{"formula": "Cd3STe2", "sg": "No. 8", "xc": "DFT-LDA", "cell volume per atom [Å³/atom]": 30.1}
{"formula": "zinc-blende MgSe", "sg": "F-43m", "xc": "rSCAN", "cell volume per atom [Å³/atom]": 26.1}
{"formula": "ordered Al0.75Ga0.25N", "sg": "No. 215", "xc": "DFT (r2SCAN)", "cell volume per atom [Å³/atom]": 10.7}
{"formula": "MgAg2GeTe4", "sg": "No. 40", "xc": "PET-MAD-S 1.6+D3(BJ) (machine-learned potential)", "cell volume per atom [Å³/atom]": 31.4}
{"formula": "Hf3GeO8", "sg": "C2/m", "xc": "DFT (PBEsol)", "cell volume per atom [Å³/atom]": 11.6}
{"formula": "Al5GaInPAs6", "sg": "No. 8", "xc": "PET-OMAD-S (machine-learned potential)", "cell volume per atom [Å³/atom]": 23.2}
{"formula": "NbNO", "sg": "C2/m", "experiment": "NbNO (P21/c): volume = 10.65 Å³/atom (diffraction)", "xc": "DFT (PBEsol)", "cell volume per atom [Å³/atom]": 13.5}
{"formula": "MnS2", "sg": "No. 2", "experiment": "MnS2 (Pa-3): volume = 18.76 Å³/atom (diffraction)", "xc": "PET-OMat-S+D3(BJ) (machine-learned potential)", "cell volume per atom [Å³/atom]": 15.6}
{"formula": "GaInS3", "sg": "No. 161", "xc": "PW91", "cell volume per atom [Å³/atom]": 20.8}
{"formula": "tetragonal RuSrO3", "sg": "No. 140", "experiment": "RuSrO3 (Pnma): volume = 12.08 Å³/atom (diffraction)", "xc": "SevenNet-0 (machine-learned potential)", "cell volume per atom [Å³/atom]": 12.5}
{"formula": "GeTiO4", "sg": "No. 47", "xc": "AM05", "cell volume per atom [Å³/atom]": 10.1}
{"formula": "Cu2ScN2Cl", "sg": "No. 187", "xc": "DFT (r2SCAN)", "cell volume per atom [Å³/atom]": 12.9}
{"formula": "monoclinic Ga2O3", "experiment": "volume = 10.44 Å³/atom (273 K, diffraction)", "xc": "revPBE+D3", "cell volume per atom [Å³/atom]": 10.9}
{"formula": "KLaZr2O6", "sg": "P4/mmm", "xc": "DFT (PBE)", "cell volume per atom [Å³/atom]": 14.3}
{"formula": "Nb2TaZrHfN5", "sg": "No. 44", "xc": "SevenNet-0 (machine-learned potential)", "cell volume per atom [Å³/atom]": 11.5}
{"formula": "ordered Si0.5Ge2.5N4", "sg": "No. 82", "xc": "MACE-MPA-0 (machine-learned potential)", "cell volume per atom [Å³/atom]": 11.4}
{"formula": "GaCuI2Br2", "sg": "No. 12", "xc": "PBE+D3(BJ)", "cell volume per atom [Å³/atom]": 27.6}
{"formula": "TiNbSi2", "sg": "Immm", "xc": "DFT (PBEsol)", "cell volume per atom [Å³/atom]": 14.8}
{"formula": "ordered Mg0.25Cd0.75O", "sg": "No. 6", "xc": "WC", "cell volume per atom [Å³/atom]": 15.2}
{"formula": "FeMn", "sg": "No. 123", "xc": "DFT (PBEsol)", "remark": "doubtful", "cell volume per atom [Å³/atom]": 10.2}
{"formula": "In4CuAg", "sg": "No. 97", "xc": "DFT (PBE)", "cell volume per atom [Å³/atom]": 22.2}
{"formula": "HfO2", "sg": "No. 137", "experiment": "HfO2 (P21/c): volume = 11.53 Å³/atom (diffraction)", "xc": "DFT (PBE)", "cell volume per atom [Å³/atom]": 11.3}
{"formula": "Na2AgAl3O6", "sg": "C2/m", "xc": "r2SCAN+D4", "cell volume per atom [Å³/atom]": 9.8}
{"formula": "Fe2AlCo3", "sg": "No. 164", "xc": "EAM (force field)", "cell volume per atom [Å³/atom]": 11.9}